Crystal  Symmetry  Functional  Remark  Cell volume per atom [Å3/atom]  measured
Mo4Se7S  R3m  DFT (LDA)  -  19.3  -
tin germanide (SnGe)  Iba2  DFT-PBEsol  -  25.8  -
PdTa2S3Se3  Cm  PBE+D3(BJ)  -  20.0  -
C14 Mg2Y  P63/mmc  MEAM (force field)  -  25.6  volume 25.65 Å³/atom (diffraction)
Mo-Ni compound Mo3Ni2  C2/m  DFT-PBE  -  13.7  -
Ga3AlN4  P3m1  DFT-PBE  -  11.5  -
B1 RbH  -  DFT-PBEsol  -  26.0  volume 27.50 Å³/atom (diffraction)
cadmium manganese sulfide (CdMnS2)  R3m  PET-OMat-S (machine-learned potential)  not the ground state  24.1  -
ScBi3O4Se2  Amm2  DFT-PBEsol  -  17.4  -
Cu2CdSnTeS3  Cm  DFT-PBEsol  -  22.7  -
Cd4SSeTe2  Pmm2  DFT (LDA)  -  29.6  -
Fe-Co-Ni compound FeCoNi  C2/m  MEAM (force field)  -  11.3  -
In2PAs  Cm  DFT-r2SCAN  -  27.1  -
NaLiSe  F-43m  r2SCAN+D3(BJ)  -  21.7  -
luzonite-type InGa3N4  -  GFN1-xTB (tight binding)  -  13.8  -
MgCdSi2As4  I-4  DFT-r2SCAN  -  23.6  -
LiAlO2  P41212  DFT-PBEsol  -  10.4  volume 10.43 Å³/atom (345 K, diffraction)
half-Heusler TiNiSi  -  DFT-PBEsol  -  14.0  TiNiSi (Pnma): volume 13.19 Å³/atom (diffraction)
Cd3SeS2  Cmc21  DFT-PBEsol  -  25.7  -
Zn4ZrSnSiGeN8  P1  PET-MAD-S 1.6+D3(BJ) (machine-learned potential)  -  12.0  -
WSSe  Pm  PBE+D3(BJ)  -  18.6  -
Pb2SeTe  Cm  DFT-PBEsol  -  30.8  -
SrSi2  P4132  MACE-MPA-0+D3(BJ) (machine-learned potential)  -  22.4  volume 23.04 Å³/atom (diffraction)
magnesium cadmium zinc oxide (MgCdZnO3)  Cm  DFT-PBEsol  -  13.2  -
chalcopyrite ZnSiP2  I-42d  DFT-PBEsol  -  18.7  -
In8AsP3Sb4  P3m1  DFT-PBEsol  -  30.2  -
L12 Fe3Ge  -  PET-OMat-S (machine-learned potential)  -  12.0  Fe3Ge (P63/mmc): volume 12.21 Å³/atom (diffraction)
hafnium zirconium titanium oxide (HfZrTi2O8)  I-4m2  PET-OMat-S (machine-learned potential)  -  12.5  -
cobalt gallium arsenide (Co2GaAs)  P21  DFT-PBE  -  12.6  -
lithium tantalum niobium oxide (Li2TaNbO6)  R3  MACE-MPA-0+D3(BJ) (machine-learned potential)  -  10.7  -
SnSi5Ge10  Imm2  GFN1-xTB (tight binding)  -  24.0  -
magnesium zinc oxide (MgZn7O8)  Fm-3m  DFT-PBEsol  -  9.7  -